Relaxed structures from a DFT study of Pt on Si's site in Si2CN4 (Aea2)

They can include metastable forms and reference structures, such as a clean host or a free molecule. Learned potentials proposed many of the starting structures, and made any amorphous part.

A periodic cell (C12N48PtSi23, charge -3, atomic moments summing to 0.8 μB), relaxed in r2SCAN with forces of up to 0.17 eV/Å left:
84
Lattice="10.9346 0 0 5.4673 -6.963 -7.2743 5.4673 6.963 -7.2743" pbc="T T T"
C 21.556 -0.067 -14.34
C 16.424 0.034 -14.307
N 19.351 -1.166 -11.862
C 19.147 0.023 -11.864
N 13.962 -1.146 -11.835
C 13.668 0.025 -11.778
N 18.905 1.198 -11.759
N 13.396 1.191 -11.635
Si 7.721 -4.214 -9.714
Si 13.178 -4.125 -9.676
Si 10.421 -2.803 -9.678
Si 16.936 2.739 -9.677
Si 11.472 2.876 -9.69
Si 14.238 4.137 -9.685
Si 15.97 -2.976 -9.615
Si 8.708 4.118 -9.635
N 10.732 -1.15 -9.454
C 10.925 0.041 -9.463
N 16.364 -1.305 -9.413
C 16.465 -0.107 -9.449
N 16.562 1.105 -9.439
N 11.106 1.234 -9.411
N 17.138 -4.03 -9.071
N 11.667 -3.734 -8.923
N 8.923 -3.21 -8.948
N 14.409 -3.22 -8.911
N 7.523 3.088 -8.909
N 12.983 3.226 -8.925
N 15.733 3.718 -8.931
N 10.241 3.793 -8.899
N 13.451 -1.154 -7.351
Si 8.707 -2.915 -7.258
Si 13.174 2.862 -7.254
Si 15.963 4.186 -7.265
Si 11.511 -4.09 -7.243
Si 14.23 -2.718 -7.244
C 13.506 0.038 -7.188
Si 7.698 2.769 -7.225
Si 10.416 4.164 -7.238
N 15.148 -6.198 -7.055
Pt 5.908 -5.073 -7.107
N 11.133 -5.737 -7.016
N 8.346 -1.247 -7.025
C 8.233 -0.051 -7.01
N 13.546 1.237 -6.989
N 5.636 5.71 -7.017
N 10.78 5.803 -6.996
N 8.141 1.158 -6.938
N 7.622 -3.93 -6.514
N 13.01 -3.736 -6.482
N 10.284 -3.136 -6.513
N 6.171 3.092 -6.508
N 11.655 3.222 -6.498
N 8.905 3.785 -6.49
N 14.406 3.831 -6.534
N 15.658 -2.663 -6.44
Si 7.609 -4.154 -4.868
Si 14.255 4.171 -4.86
Si 13.157 -4.125 -4.821
Si 10.396 -2.836 -4.824
Si 4.899 -2.69 -4.815
Si 6.037 2.83 -4.822
Si 11.523 2.829 -4.818
Si 8.785 4.174 -4.81
N 11.187 1.171 -4.655
C 10.975 -0.014 -4.614
N 10.764 -1.201 -4.53
N 5.687 1.215 -4.518
C 5.448 0.043 -4.359
N 11.62 -3.805 -4.073
N 6.14 -3.686 -4.067
N 8.882 -3.194 -4.083
N 5.211 -1.119 -4.133
N 7.542 3.234 -4.075
N 13.063 3.176 -4.132
N 4.826 3.815 -4.087
N 10.282 3.759 -4.074
N 3.41 -3.184 -4.021
N 2.86 1.144 -2.377
N 7.946 1.165 -2.294
C 2.817 -0.048 -2.216
C 8.229 -0.002 -2.207
N 8.478 -1.181 -2.119
N 2.8 -1.246 -2.029

A periodic cell (C12N48PtSi23, charge -4), relaxed in r2SCAN with forces of up to 0.15 eV/Å left:
84
Lattice="10.9346 0 0 5.4673 -6.963 -7.2743 5.4673 6.963 -7.2743" pbc="T T T"
C 16.346 0.067 -14.352
C 10.829 -0.147 -13.7
N 10.79 0.83 -13.028
N 13.51 -1.121 -12.003
C 19.121 0 -11.875
C 13.532 0.083 -11.877
N 19.427 -1.161 -11.825
N 18.747 1.147 -11.846
N 13.572 1.274 -11.68
N 15.65 -2.87 -11.502
N 16.714 -4.41 -9.899
Si 7.623 -4.261 -9.693
Si 13.172 -4.1 -9.714
Si 15.87 -2.924 -9.736
Si 10.443 -2.825 -9.734
Si 16.914 2.777 -9.71
Si 11.486 2.856 -9.679
Si 8.723 4.086 -9.68
Si 14.229 4.163 -9.661
N 16.369 -1.266 -9.455
N 10.845 -1.182 -9.531
C 16.449 -0.068 -9.492
C 10.994 0.013 -9.512
N 16.523 1.149 -9.468
N 11.146 1.209 -9.416
N 11.659 -3.773 -8.962
N 8.974 -3.225 -8.993
N 14.314 -3.081 -8.975
N 7.509 3.09 -8.962
N 12.983 3.226 -8.902
N 10.239 3.763 -8.908
N 15.733 3.759 -8.939
Pt 6.293 -3.956 -7.905
Si 11.489 -4.08 -7.276
Si 8.766 -2.831 -7.329
Si 14.211 -2.738 -7.271
Si 7.664 2.814 -7.277
Si 15.92 4.225 -7.28
N 8.486 -1.139 -7.212
N 13.526 -1.146 -7.156
Si 13.111 2.899 -7.2
Si 10.4 4.165 -7.235
N 5.425 5.803 -7.187
C 8.277 0.033 -7.099
C 13.517 0.057 -7.074
N 10.699 5.84 -7.094
N 11.048 -5.701 -7.015
N 8.087 1.219 -6.933
N 13.493 1.262 -6.947
N 8.838 3.852 -6.571
N 13.009 -3.785 -6.529
N 10.327 -3.061 -6.535
N 15.657 -2.889 -6.492
N 6.149 3.137 -6.542
N 14.388 3.848 -6.54
N 7.668 -3.68 -6.417
N 11.63 3.297 -6.434
Si 13.131 -4.156 -4.857
Si 4.915 -2.805 -4.86
N 10.941 1.263 -4.9
Si 6.033 2.801 -4.869
Si 14.26 4.161 -4.861
Si 8.658 4.27 -4.909
Si 7.669 -4.077 -4.824
Si 10.415 -2.747 -4.839
C 10.863 0.079 -4.713
N 5.708 1.174 -4.581
Si 11.428 2.914 -4.622
N 10.775 -1.121 -4.524
C 5.434 -0.001 -4.489
N 5.162 -1.163 -4.331
N 11.621 -3.748 -4.1
N 3.433 -3.275 -4.058
N 8.918 -3.119 -4.056
N 7.543 3.188 -4.125
N 13.072 3.214 -4.134
N 4.847 3.791 -4.135
N 6.18 -3.683 -4.046
N 2.871 1.109 -2.523
C 2.834 -0.078 -2.34
C 8.24 0.031 -2.17
N 8.057 1.222 -2.181
N 2.819 -1.276 -2.134
N 8.389 -1.165 -2.109

A periodic cell (C12N48PtSi23, charge -4), relaxed in r2SCAN with forces of up to 0.27 eV/Å left:
84
Lattice="10.9346 0 0 5.4673 -6.963 -7.2743 5.4673 6.963 -7.2743" pbc="T T T"
C 16.354 0.042 -14.325
C 21.552 -0.132 -14.187
N 13.554 -1.18 -11.974
N 19.512 -1.164 -11.864
C 19.187 -0.005 -11.893
C 13.523 0.014 -11.804
N 18.83 1.145 -11.836
N 13.478 1.2 -11.564
N 15.67 -2.929 -11.479
Si 7.651 -4.304 -9.696
Si 13.188 -4.149 -9.685
Si 15.906 -2.996 -9.716
Si 10.448 -2.861 -9.711
Si 16.93 2.699 -9.706
Si 11.472 2.828 -9.659
Si 8.712 4.069 -9.647
Si 14.247 4.118 -9.629
N 10.804 -1.205 -9.502
C 16.503 -0.159 -9.478
C 10.969 -0.012 -9.466
N 16.56 1.059 -9.489
N 16.446 -1.359 -9.414
N 11.127 1.183 -9.373
N 8.98 -3.284 -8.98
N 11.68 -3.784 -8.939
N 14.36 -3.161 -8.947
N 7.515 3.037 -8.945
N 12.97 3.212 -8.888
N 10.236 3.746 -8.887
N 15.745 3.665 -8.919
Pt 6.348 -4.173 -7.896
Si 11.5 -4.094 -7.252
Si 8.704 -2.939 -7.311
Si 14.235 -2.745 -7.255
N 13.494 -1.167 -7.263
Si 7.687 2.723 -7.265
Si 15.954 4.114 -7.253
Si 13.115 2.866 -7.189
Si 10.397 4.139 -7.21
N 8.325 -1.268 -7.136
C 8.237 -0.075 -7.081
C 13.507 0.031 -7.126
N 10.664 5.82 -7.055
N 11.102 -5.733 -6.999
N 8.166 1.133 -6.97
N 13.507 1.232 -6.956
N 5.565 5.636 -6.942
N 15.77 -5.948 -6.847
N 13.014 -3.769 -6.504
N 10.297 -3.109 -6.528
N 15.667 -2.787 -6.451
N 6.163 3.01 -6.528
N 8.839 3.785 -6.55
N 14.407 3.8 -6.535
N 7.688 -3.886 -6.393
N 11.64 3.277 -6.422
N 10.999 1.203 -4.919
Si 14.291 4.139 -4.862
Si 8.68 4.204 -4.887
Si 13.137 -4.162 -4.843
Si 7.658 -4.148 -4.776
Si 4.904 -2.787 -4.825
Si 10.397 -2.795 -4.832
Si 6.053 2.744 -4.84
C 10.886 0.024 -4.715
Si 11.453 2.863 -4.612
N 10.766 -1.172 -4.508
N 5.731 1.123 -4.532
C 5.469 -0.045 -4.382
N 5.219 -1.205 -4.166
N 6.137 -3.765 -4.051
N 11.61 -3.799 -4.092
N 7.559 3.14 -4.099
N 13.093 3.212 -4.125
N 4.869 3.748 -4.116
N 3.419 -3.268 -4.03
N 8.9 -3.165 -4.031
N 2.916 1.066 -2.575
N 11.292 2.5 -2.644
C 2.845 -0.11 -2.337
N 8.007 1.155 -2.19
N 2.786 -1.299 -2.074
C 8.276 -0.016 -2.126
N 8.509 -1.198 -2.026

A periodic cell (C12N48PtSi23, charge -2, atomic moments summing to 1.6 μB), relaxed in r2SCAN with forces of up to 0.21 eV/Å left:
84
Lattice="10.9346 0 0 5.4673 -6.963 -7.2743 5.4673 6.963 -7.2743" pbc="T T T"
C 21.25 -0.17 -14.365
C 16.418 0.035 -14.301
N 19.335 -1.196 -11.906
C 19.147 -0.006 -11.874
N 13.921 -1.134 -11.824
C 13.667 0.047 -11.801
N 18.934 1.175 -11.761
N 13.416 1.221 -11.706
Si 7.722 -4.182 -9.703
Si 13.164 -4.155 -9.695
Si 10.435 -2.804 -9.688
Si 16.955 2.747 -9.675
Si 11.476 2.864 -9.678
Si 14.244 4.127 -9.659
Si 15.946 -2.939 -9.641
Si 8.724 4.128 -9.646
N 10.801 -1.163 -9.468
C 10.94 0.035 -9.476
N 16.296 -1.279 -9.375
C 16.446 -0.086 -9.427
N 16.592 1.118 -9.425
N 11.07 1.234 -9.428
N 17.131 -3.969 -9.09
N 11.663 -3.754 -8.928
N 14.399 -3.257 -8.928
N 8.933 -3.181 -8.947
N 7.535 3.114 -8.911
N 12.995 3.183 -8.918
N 15.743 3.707 -8.916
N 10.256 3.81 -8.903
Si 8.759 -2.838 -7.262
Si 14.242 -2.835 -7.255
N 15.247 -6.053 -7.217
Si 11.499 -4.103 -7.246
N 13.638 -1.229 -7.186
Si 7.713 2.805 -7.229
Si 13.142 2.799 -7.248
Si 15.916 4.103 -7.249
Si 10.424 4.173 -7.235
Pt 5.92 -4.751 -7.072
N 8.443 -1.172 -7.078
C 13.568 -0.032 -7.11
N 11.069 -5.729 -7.007
C 8.292 0.017 -7.021
N 13.475 1.169 -6.989
N 10.829 5.798 -6.99
N 8.161 1.215 -6.902
N 5.379 5.686 -6.914
N 7.655 -3.792 -6.474
N 13.011 -3.804 -6.49
N 10.318 -3.1 -6.508
N 15.698 -2.958 -6.455
N 6.188 3.118 -6.504
N 11.636 3.195 -6.497
N 14.39 3.731 -6.523
N 8.898 3.838 -6.502
Si 14.249 4.137 -4.863
Si 13.161 -4.155 -4.818
Si 7.665 -4.1 -4.845
Si 4.92 -2.759 -4.815
Si 10.424 -2.817 -4.811
Si 6.042 2.83 -4.824
Si 11.509 2.832 -4.81
Si 8.777 4.197 -4.818
C 10.974 -0.002 -4.578
N 11.147 1.189 -4.608
N 10.799 -1.194 -4.493
C 5.432 0.039 -4.476
N 5.673 1.218 -4.535
N 5.181 -1.132 -4.345
N 11.636 -3.807 -4.071
N 8.919 -3.179 -4.051
N 7.546 3.233 -4.085
N 13.056 3.162 -4.124
N 4.824 3.804 -4.091
N 10.279 3.797 -4.088
N 6.175 -3.684 -4.049
N 3.423 -3.2 -4.033
N 7.911 1.134 -2.329
N 2.826 1.173 -2.279
C 2.815 -0.028 -2.193
C 8.196 -0.029 -2.21
N 2.817 -1.233 -2.061
N 8.451 -1.203 -2.071

A periodic cell (C12N48PtSi23, charge -1, atomic moments summing to 0.8 μB), relaxed in r2SCAN with forces of up to 0.17 eV/Å left:
84
Lattice="10.9346 0 0 5.4673 -6.963 -7.2743 5.4673 6.963 -7.2743" pbc="T T T"
C 16.444 -0.003 -14.296
N 13.309 1.229 -12.04
N 19.282 -1.217 -11.888
C 19.156 -0.018 -11.862
C 13.654 0.077 -11.924
N 13.992 -1.076 -11.767
N 19.022 1.177 -11.765
Si 7.788 -4.219 -9.711
Si 13.161 -4.166 -9.695
Si 10.448 -2.806 -9.686
Si 16.942 2.708 -9.651
Si 11.458 2.848 -9.662
Si 14.222 4.105 -9.655
Si 15.956 -2.967 -9.631
Si 8.698 4.123 -9.609
N 10.865 -1.183 -9.469
C 10.959 0.017 -9.483
C 16.49 -0.143 -9.369
N 16.598 1.064 -9.398
N 11.056 1.219 -9.446
N 16.387 -1.345 -9.281
N 17.159 -4.064 -9.117
N 11.659 -3.776 -8.919
N 14.413 -3.286 -8.903
N 8.931 -3.157 -8.948
N 7.515 3.102 -8.886
N 12.978 3.163 -8.909
N 15.722 3.681 -8.911
N 10.239 3.795 -8.889
N 15.392 -5.931 -7.439
Si 8.775 -2.738 -7.281
Si 15.877 4.114 -7.253
Pt 5.905 -4.543 -7.156
Si 11.465 -4.143 -7.244
Si 14.193 -2.871 -7.236
N 8.637 -1.052 -7.172
Si 13.132 2.774 -7.24
Si 7.704 2.854 -7.195
Si 10.435 4.156 -7.221
C 15.784 6.865 -7.23
N 13.677 -1.255 -7.113
C 13.594 -0.055 -7.08
N 11.033 -5.763 -7.008
C 8.369 0.105 -7.013
N 13.495 1.146 -7.002
N 5.251 5.737 -6.963
N 10.926 5.755 -6.978
N 8.136 1.274 -6.802
N 12.971 -3.833 -6.475
N 7.533 -3.522 -6.477
N 10.276 -3.153 -6.493
N 11.619 3.135 -6.487
N 6.182 3.202 -6.487
N 14.367 3.724 -6.512
N 8.898 3.893 -6.483
N 15.628 -3.072 -6.373
Si 7.629 -4.034 -4.876
Si 14.225 4.125 -4.851
Si 13.152 -4.171 -4.798
Si 10.42 -2.864 -4.8
Si 11.495 2.782 -4.802
Si 6.042 2.862 -4.82
Si 8.788 4.234 -4.794
Si 4.887 -2.741 -4.747
C 10.967 -0.048 -4.558
N 11.129 1.146 -4.568
N 5.709 1.228 -4.586
N 10.807 -1.244 -4.491
C 5.432 0.06 -4.503
N 5.147 -1.105 -4.364
N 11.618 -3.869 -4.054
N 13.048 3.121 -4.115
N 7.538 3.285 -4.068
N 4.804 3.799 -4.083
N 10.287 3.779 -4.067
N 6.151 -3.685 -4.035
N 3.38 -3.17 -4.001
N 8.908 -3.224 -4.046
N 7.9 1.12 -2.379
C 8.175 -0.045 -2.253
N 2.937 1.167 -2.238
N 8.427 -1.219 -2.102
C 2.861 -0.035 -2.148
N 2.8 -1.234 -1.996

A periodic cell (C12N48PtSi23, charge -2, atomic moments summing to 1.5 μB), relaxed in r2SCAN with forces of up to 0.22 eV/Å left:
84
Lattice="10.9346 0 0 5.4673 -6.963 -7.2743 5.4673 6.963 -7.2743" pbc="T T T"
C 16.344 0.056 -14.344
N 19.343 -1.205 -11.881
C 19.11 -0.024 -11.906
N 18.862 1.155 -11.863
N 13.818 -1.078 -11.844
C 13.615 0.114 -11.828
N 13.419 1.298 -11.722
Si 7.661 -4.204 -9.748
Si 13.143 -4.094 -9.707
Si 15.908 -2.887 -9.678
Si 10.379 -2.827 -9.729
Si 16.894 2.777 -9.7
Si 11.422 2.868 -9.708
Si 8.66 4.128 -9.68
Si 14.192 4.173 -9.662
N 10.737 -1.173 -9.562
C 10.895 0.023 -9.549
N 11.049 1.221 -9.49
N 16.327 -1.251 -9.386
C 16.419 -0.054 -9.445
N 16.512 1.154 -9.446
N 17.059 -3.972 -9.148
N 11.623 -3.745 -8.954
N 8.882 -3.214 -8.977
N 14.349 -3.145 -8.955
N 7.47 3.127 -8.93
N 12.936 3.215 -8.943
N 15.694 3.744 -8.928
N 10.187 3.795 -8.932
N 6.668 -6.394 -7.358
Si 11.442 -4.092 -7.274
Si 8.714 -2.813 -7.304
Si 14.161 -2.768 -7.275
Si 13.064 2.825 -7.274
Si 10.347 4.196 -7.273
N 13.46 -1.21 -7.163
N 8.439 -1.131 -7.208
Si 7.669 2.807 -7.25
Si 15.86 4.055 -7.243
Pt 5.723 -4.601 -7.102
C 13.442 -0.008 -7.113
C 8.322 0.055 -7.097
N 10.774 5.817 -7.057
C 5.982 6.578 -7.105
N 10.991 -5.708 -7.028
N 13.395 1.195 -7.014
N 8.243 1.256 -6.939
N 5.307 5.599 -6.779
N 12.97 -3.815 -6.534
N 7.59 -3.676 -6.461
N 10.27 -3.079 -6.533
N 15.63 -2.876 -6.493
N 6.119 3.012 -6.527
N 11.56 3.224 -6.528
N 14.323 3.729 -6.541
N 8.816 3.896 -6.531
Si 13.101 -4.162 -4.856
Si 7.628 -4.03 -4.853
Si 14.201 4.12 -4.88
Si 10.386 -2.779 -4.838
Si 4.849 -2.74 -4.838
Si 6.023 2.783 -4.831
Si 11.425 2.872 -4.84
Si 8.707 4.26 -4.845
C 10.913 0.038 -4.61
N 11.012 1.238 -4.633
N 10.81 -1.164 -4.533
N 5.83 1.155 -4.454
C 5.423 0.019 -4.434
N 5.027 -1.113 -4.335
N 12.973 3.185 -4.159
N 11.582 -3.796 -4.1
N 6.12 -3.647 -4.073
N 3.369 -3.233 -4.06
N 8.878 -3.1 -4.06
N 7.508 3.265 -4.101
N 4.765 3.722 -4.119
N 10.219 3.872 -4.126
N 2.814 1.163 -2.474
C 2.779 -0.028 -2.299
C 8.219 0.035 -2.163
N 8.045 1.226 -2.213
N 2.772 -1.228 -2.123
N 8.387 -1.158 -2.06

A periodic cell (C24N96PtSi47), relaxed in r2SCAN with forces of up to 0.13 eV/Å left:
168
Lattice="0 -13.9259 0 0 0 -14.5487 10.9346 -6.963 -7.2743" pbc="T T T"
N 10.823 -8.271 -21.537
N 10.25 -17.211 -21.067
Si 7.654 -18.11 -19.391
Si 10.438 -16.851 -19.406
Si 8.763 -9.822 -19.408
N 10.784 -15.206 -19.167
N 8.439 -8.18 -19.188
C 8.176 -7.002 -19.166
N 7.896 -5.83 -19.087
N 8.909 -17.18 -18.652
N 10.272 -10.206 -18.658
N 7.523 -10.751 -18.65
Si 8.743 -16.764 -16.993
Si 7.684 -11.108 -16.975
Si 10.429 -9.811 -16.989
Si 4.969 -9.726 -16.981
Si 5.963 -4.074 -16.972
N 8.382 -15.126 -16.769
C 8.197 -13.934 -16.765
N 10.799 -8.182 -16.759
N 8.006 -12.744 -16.705
N 5.281 -8.086 -16.69
C 5.405 -6.884 -16.716
N 5.512 -5.682 -16.678
N 7.495 -17.695 -16.237
N 10.253 -17.121 -16.231
N 4.782 -16.956 -16.227
N 6.186 -10.687 -16.224
N 3.482 -10.18 -16.236
N 8.917 -10.159 -16.231
Pt 0.541 -11.54 -14.695
Si 7.654 -18.064 -14.568
Si 10.401 -16.742 -14.56
Si 6.011 -11.062 -14.553
Si 3.27 -9.782 -14.571
Si 8.753 -9.776 -14.562
Si 2.237 -4.141 -14.572
Si 4.931 -16.687 -14.527
C 2.75 -6.968 -14.404
N 2.691 -5.763 -14.421
N 10.743 -15.106 -14.309
C 5.443 -13.875 -14.286
C 10.929 -13.916 -14.307
N 5.605 -12.682 -14.315
N 2.815 -8.173 -14.339
N 8.366 -8.152 -14.315
C 8.183 -6.961 -14.341
N 7.994 -5.771 -14.309
N 5.269 -15.065 -14.2
N 6.149 -17.676 -13.81
N 8.887 -17.12 -13.824
N 2.185 -10.867 -13.782
N 7.53 -10.734 -13.801
N 4.794 -10.088 -13.801
N 10.264 -10.122 -13.799
N 0.708 -3.898 -13.808
N 3.422 -3.165 -13.79
C 0.007 -0.188 -13.818
N 0.115 -12.993 -13.347
Si 8.71 -16.727 -12.162
Si 2.237 -11.171 -12.083
Si 7.685 -11.094 -12.125
Si 4.941 -9.763 -12.114
Si 10.408 -9.742 -12.126
Si 0.552 -4.235 -12.123
Si 5.996 -4.128 -12.136
Si 3.253 -2.835 -12.111
N 8.232 -15.118 -11.967
C 10.903 -20.835 -11.874
C 8.156 -13.916 -11.929
N 10.771 -8.108 -11.874
C 0.019 -7.052 -11.892
C 5.464 -6.947 -11.889
N 5.609 -5.751 -11.882
N 2.824 -15.153 -11.828
C 2.763 -13.95 -11.795
N 8.07 -12.715 -11.841
N 5.319 -8.142 -11.835
N 0.184 -5.855 -11.827
N 2.713 -12.748 -11.691
N 7.518 -17.717 -11.389
N 10.24 -17.003 -11.41
N 6.167 -10.739 -11.381
N 3.431 -10.133 -11.372
N 8.898 -10.121 -11.373
N 2.064 -3.846 -11.373
N 4.783 -3.163 -11.377
N 0.729 -10.795 -11.345
Si 7.668 -18.087 -9.714
Si 4.942 -16.745 -9.7
Si 10.331 -16.578 -9.735
Si 0.55 -11.137 -9.677
Si 6.004 -11.113 -9.708
Si 3.273 -9.789 -9.693
Si 8.735 -9.795 -9.688
Si 2.22 -4.166 -9.688
N 10.337 -14.894 -9.567
C 5.47 -13.929 -9.466
C 10.827 -13.796 -9.506
C 8.19 -6.983 -9.452
C 0.023 -0.024 -9.464
N 5.315 -15.123 -9.424
N 0.18 -12.757 -9.373
N 5.624 -12.735 -9.446
N 2.898 -8.169 -9.409
N 8.344 -8.177 -9.403
C 2.752 -6.973 -9.43
N 2.609 -5.777 -9.384
N 8.037 -5.787 -9.438
N 6.156 -17.721 -8.958
N 8.889 -17.141 -8.954
N 7.523 -10.783 -8.955
N 4.795 -10.142 -8.951
N 3.427 -3.172 -8.953
N 2.062 -10.756 -8.931
N 10.248 -10.163 -8.946
N 0.707 -3.802 -8.943
Si 8.754 -16.816 -7.271
Si 7.664 -11.171 -7.281
Si 2.211 -11.091 -7.253
Si 10.419 -9.876 -7.259
Si 4.955 -9.78 -7.278
Si 0.547 -4.14 -7.262
Si 5.989 -4.148 -7.279
Si 3.273 -2.799 -7.281
N 8.398 -15.188 -6.961
N 2.895 -15.1 -7.027
C 8.201 -14 -7.027
C 2.741 -13.905 -7.024
N 7.99 -12.811 -7.035
N 2.585 -12.712 -6.955
N 5.347 -8.161 -7.003
C 5.457 -6.961 -7.043
N 0.175 -5.761 -6.969
N 5.561 -5.76 -7.02
N 7.509 -17.764 -6.526
N 6.161 -10.764 -6.528
N 0.693 -10.722 -6.514
N 8.902 -10.235 -6.524
N 3.433 -10.109 -6.526
N 2.062 -3.764 -6.518
N 4.79 -3.151 -6.527
Si 4.948 -16.69 -4.859
Si 3.279 -9.734 -4.856
Si 0.521 -11.059 -4.833
Si 5.999 -11.071 -4.844
Si 2.229 -4.088 -4.837
N 5.348 -15.07 -4.609
C 5.457 -13.871 -4.602
N 2.843 -8.117 -4.576
C 2.745 -6.911 -4.594
N 2.645 -5.708 -4.551
N 0.097 -12.673 -4.535
N 5.556 -12.671 -4.525
N 6.146 -17.67 -4.101
N 2.09 -10.771 -4.123
N 4.809 -10.054 -4.114
N 0.706 -3.734 -4.103
N 3.416 -3.056 -4.094
Si 2.152 -10.977 -2.422
Si 0.576 -4.087 -2.429
Si 3.264 -2.665 -2.421
N 2.853 -14.911 -2.164
N 0.367 -5.728 -2.122
C 2.463 -13.788 -1.99
N 2.044 -12.637 -1.786
N 0.745 -10.339 -1.755
N 2.062 -3.637 -1.668

A periodic cell (C24N96PtSi47, charge +2), relaxed in r2SCAN:
168
Lattice="0 -13.9259 0 0 0 -14.5487 10.9346 -6.963 -7.2743" pbc="T T T"
N 10.828 -8.352 -21.615
C 10.652 -7.182 -21.51
N 10.404 -19.905 -21.345
N 10.212 -17.088 -21.057
Si 7.642 -18.117 -19.371
Si 10.41 -16.782 -19.353
Si 8.755 -9.823 -19.416
N 8.448 -8.169 -19.279
C 8.182 -6.996 -19.177
N 10.777 -15.163 -19.134
N 7.925 -5.825 -19.035
N 7.514 -10.739 -18.657
N 10.271 -10.189 -18.669
N 8.888 -17.158 -18.65
Si 8.732 -16.755 -16.976
Si 7.678 -11.108 -16.983
Si 10.429 -9.814 -16.988
Si 4.977 -9.714 -17.008
Si 5.97 -4.083 -16.965
N 8.39 -15.119 -16.752
C 8.19 -13.931 -16.759
N 7.988 -12.743 -16.712
N 10.789 -8.186 -16.747
N 5.277 -8.086 -16.703
C 5.41 -6.886 -16.718
N 5.525 -5.687 -16.664
N 3.477 -10.169 -16.253
N 7.499 -17.699 -16.229
N 10.248 -17.123 -16.231
N 6.175 -10.685 -16.242
N 8.915 -10.165 -16.24
N 4.787 -3.048 -16.225
Si 7.661 -18.075 -14.561
Si 10.403 -16.748 -14.556
Pt 0.452 -11.423 -14.636
Si 6.008 -11.066 -14.574
Si 8.755 -9.782 -14.569
Si 3.298 -9.744 -14.595
Si 2.267 -4.123 -14.563
Si 4.953 -16.681 -14.53
N 2.828 -8.146 -14.402
C 2.782 -6.938 -14.41
N 2.738 -5.737 -14.382
N 10.765 -15.123 -14.295
C 5.458 -13.874 -14.298
N 5.576 -12.675 -14.331
N 8.385 -8.157 -14.316
C 8.2 -6.966 -14.337
N 8.012 -5.776 -14.301
N 5.324 -15.068 -14.206
N 6.153 -17.687 -13.809
N 8.887 -17.115 -13.815
N 2.125 -10.744 -13.805
N 7.522 -10.738 -13.818
N 4.791 -10.088 -13.812
N 10.263 -10.147 -13.809
N 0.726 -3.914 -13.802
N 3.43 -3.123 -13.789
Si 8.713 -16.752 -12.15
Si 2.208 -11.127 -12.111
Si 7.673 -11.113 -12.145
Si 4.936 -9.777 -12.119
Si 10.412 -9.783 -12.137
Si 0.571 -4.201 -12.106
Si 6.004 -4.152 -12.141
Si 3.287 -2.826 -12.098
N 2.521 -12.769 -11.96
N 8.306 -15.139 -11.868
C 2.727 -13.954 -11.882
C 8.174 -13.941 -11.914
N 8.042 -12.743 -11.89
N 10.775 -8.153 -11.858
C 0.025 -7.009 -11.865
C 5.448 -6.965 -11.89
C 10.921 -6.957 -11.867
N 5.621 -5.775 -11.901
N 2.912 -15.138 -11.767
N 5.269 -8.156 -11.819
N 0.206 -5.822 -11.815
N 7.525 -17.748 -11.385
N 10.249 -17.066 -11.394
N 0.695 -10.785 -11.37
N 6.158 -10.751 -11.396
N 3.427 -10.175 -11.372
N 8.898 -10.157 -11.387
N 2.078 -3.819 -11.373
N 4.805 -3.186 -11.37
Si 7.655 -18.148 -9.72
Si 4.964 -16.761 -9.693
Si 10.313 -16.641 -9.742
Si 0.533 -11.139 -9.684
Si 5.981 -11.133 -9.725
Si 3.259 -9.797 -9.694
Si 8.733 -9.847 -9.706
Si 2.235 -4.164 -9.69
C 5.478 -13.953 -9.475
N 5.576 -12.751 -9.488
C 2.748 -6.98 -9.458
C 8.223 -7.035 -9.452
N 8.011 -5.85 -9.472
C 0.013 -0.029 -9.472
N 5.384 -15.153 -9.402
N 10.496 -15.006 -9.431
N 0.171 -12.761 -9.417
N 2.875 -8.179 -9.441
N 8.455 -8.216 -9.361
N 2.62 -5.782 -9.417
N 7.5 -10.798 -8.965
N 10.239 -10.285 -8.961
N 4.779 -10.157 -8.962
N 0.713 -3.808 -8.956
N 3.443 -3.178 -8.955
N 6.163 -17.76 -8.948
N 8.893 -17.199 -8.949
N 2.046 -10.769 -8.947
Si 8.671 -16.802 -7.291
Si 7.63 -11.168 -7.293
Si 2.202 -11.109 -7.267
Si 10.401 -10.015 -7.29
Si 4.934 -9.795 -7.289
Si 0.556 -4.154 -7.275
Si 5.978 -4.184 -7.271
Si 3.284 -2.804 -7.285
C 8.146 -13.996 -7.054
N 8.312 -15.191 -7.013
N 2.916 -15.108 -7.024
C 2.749 -13.915 -7.029
N 7.976 -12.806 -7.041
N 2.582 -12.723 -6.969
N 5.338 -8.183 -7.017
C 0.016 -6.969 -7.037
C 5.447 -6.984 -7.032
N 0.203 -5.779 -6.99
N 5.556 -5.785 -6.984
N 7.508 -17.793 -6.513
N 0.686 -10.751 -6.518
N 6.141 -10.777 -6.536
N 8.897 -10.264 -6.532
N 3.415 -10.12 -6.534
N 2.07 -3.771 -6.533
N 4.798 -3.165 -6.531
Si 4.952 -16.699 -4.865
Si 5.989 -11.083 -4.85
Si 3.267 -9.74 -4.867
Si 2.245 -4.11 -4.861
Si 0.527 -11.112 -4.848
N 5.357 -15.079 -4.617
C 5.457 -13.88 -4.6
N 2.81 -8.138 -4.568
C 2.744 -6.93 -4.606
N 2.674 -5.726 -4.575
N 0.131 -12.721 -4.525
N 5.549 -12.679 -4.514
N 6.139 -17.682 -4.095
N 2.081 -10.787 -4.117
N 4.798 -10.06 -4.13
N 0.715 -3.78 -4.119
N 3.421 -3.079 -4.104
Si 0.607 -4.139 -2.456
Si 2.221 -11.058 -2.441
Si 3.279 -2.709 -2.434
N 2.874 -14.962 -2.177
C 0.003 -6.919 -2.191
N 0.433 -5.799 -2.16
C 2.521 -13.83 -2.025
N 2.134 -12.671 -1.821
N 0.759 -10.444 -1.736
N 2.066 -3.662 -1.667
